DFT results

BST 50/50 (P4/mmm, #123) by rSCAN (remark: doubtful: it includes the strain energy of another functional's geometry) -> E_form -3.46 eV atom⁻¹
Bi2TiAlO6 (P4/mmm) by SevenNet-l3i5 (machine-learned potential) -> bulk modulus K 182 GPa
Al4Ga3PAs6 (Cm, #8), +1% equibiaxial strain in (100) by DFT-PBE -> lattice parameter along the a axis 13.31 Å, b 4.076 Å, c-axis lattice parameter 12.22 Å, density ρ 4.016 g/cm3, average distance from each atom to its closest neighbor 2.462 Å, shortest As nearest-neighbour distance 2.474 Å
ordered W0.5Mo0.5S2, 2D sheet by r²SCAN+rVV10 (remark: without LO-TO splitting) -> highest Γ-point phonon frequency 462 cm-1
sodium niobium oxide (Amm2, #38) by AM05 -> calculated smallest direct gap 2.845 eV; vs expt.: NaNbO3 (Pbcm): smallest direct gap = 4.45 eV (295 K, spectroscopic ellipsometry)
lime (calcia), pressure: 9 GPa by TPSS -> volume 13.1 Å³ per atom; vs expt.: CaO (Fm-3m) at ambient pressure: volume = 13.94 Å³/atom (298 K, diffraction)
InOH (Fddd, #70), cell parameters taken from InOF by DFT-PBE -> electron effective mass m* 0.51 m_e
bismuth manganese trioxide (R3m, #160) by rev-vdW-DF2 (remark: doubtful) -> mean density of states in a window of roughly ±0.2 eV centred on E_F 0.140 states/eV per atom, degree of spin polarisation around E_F 85.41 %
In3AlPAs3 (P3m1) by GFN1-xTB (tight binding) (remark: without LO-TO splitting) -> highest Γ-point phonon frequency 401 cm-1
ordered Hf0.75Zr0.25O2 (P2/m, #10) by DFT-PBEsol -> electron effective mass m* 0.88 m_e
monoclinic lanthanum orthotantalate, ε_[010] = -0.5%, uniaxial by DFT-r2SCAN (remark: doubtful) -> electron effective mass m* 1.00 m_e
AlB3P4 (Imm2, #44) by DFT-r2SCAN -> calculated band gap E_g 0.94 eV
MgSnSeTe (P4/mmm), +0.75% uniaxial strain along [110] by PET-OMat-S (machine-learned potential) -> E(ε) − E(0) 0.474 meV per atom, longitudinal stress in uniaxial tension (+) or compression (−) 0.741 GPa
yttrium digermanate (C2/m, #12), cell parameters taken from Y2Si2O7 by HSE06@PBE -> calculated band gap E_g 6.16 eV
Zn3SiS (P3m1, #156) by MACE-MPA-0 (machine-learned potential) -> volume 19.8 Å³ per atom
B1 strontium sulphide by PET-OMat-S (machine-learned potential) -> volume 27.9 Å³ per atom; vs expt.: volume = 27.27 Å³/atom (diffraction)